Within RPBE, CrNbSe2 [P-6m2, #187] ((10-10) in-plane biaxial strain of -2%) (remark: not the ground state) is found to have a density of states within about 0.2 eV of the Fermi level of 0.349 states/eV per atom, a mean Fermi velocity of 3.738 10⁵ m/s, a spin polarisation near the Fermi level of 34.20 % and a largest spin moment on one atom of 3.635 μB.

Measurements on ZrN (Fm-3m) find a volume of 11.99 Å³/atom (diffraction). Within GGA-PBEsol, zirconium(III) nitride (ZrN) [P-6m2, #187] is found to have a volume of 12.1 Å³ per atom.

Within GGA-PBEsol, PbGe5 [P21] (+2% biaxial strain in the (001) plane) is found to have a lattice constant a of 6.168 Å, a lattice constant b of 6.196 Å, a lattice constant c of 7.253 Å, a density of 6.834 g/cm³, a mean distance to the nearest neighbour of 2.550 Å and a shortest distance from Pb to its first shell of neighbours of 2.792 Å.

Within GGA-PBE, MnDy2P2 [Cmcm, #63] is found to have a formation energy of -1.11 eV per atom.

Pd2GdP2 [I4/mmm, #139] was studied in GGA-PBE, where its magnetic moment equals 1.39 μB per atom.

Experiment gives unstrained BiTaO4 (phase not stated) a density of 9.149 g/cm³ (from XRD lattice parameters). Within GGA-PBE, bismuth orthotantalate (BiTaO4) [Cmc21, #36] (+0.75% strain applied along the [100] axis) is found to have a lattice constant a of 3.974 Å, a lattice constant b of 15.47 Å, a lattice constant c of 5.681 Å, a density of 8.633 g/cm³, a mean distance to the nearest neighbour of 2.040 Å and a shortest distance from O to its first shell of neighbours of 1.895 Å.

Measurements on unstrained Ag2O (Pn-3m) find a band gap of 1.2 eV (300 K). Ag2O [P-3m1] (on the lattice of Ag2F) was studied in GGA-PBE, where its theoretical band gap equals 0.00 eV.

Within PET-MAD-S 1.6 (machine-learned potential), InSbSeTe2 [Imm2, #44] (remark: without LO-TO splitting) is found to have a highest zone-center phonon of 153 cm⁻¹.

An isolated sheet of HgSnSeTe (strained +1.5% along both in-plane axes) was studied in GGA-PBEsol (remark: doubtful), where its electron affinity equals 4.64 eV.

TiZrHfN3 [P3m1, #156] ((0001) in-plane biaxial strain of +0.75%) was studied in GGA-PBE, where its density of states within about 0.2 eV of the Fermi level equals 0.348 states/eV per atom.

Zn6B2C3O3 [Pmm2, #25] (pressurized to 6 GPa) was studied in DFT-LDA, where its density of states within about 0.4 eV of the Fermi level equals 0.190 states/eV per atom.

Within PW91, ordered Mg0.8Cd0.2O [I4/mmm, #139] (cell parameters taken from Mg4ZnO5) is found to have an electron effective mass of 0.37 electron masses.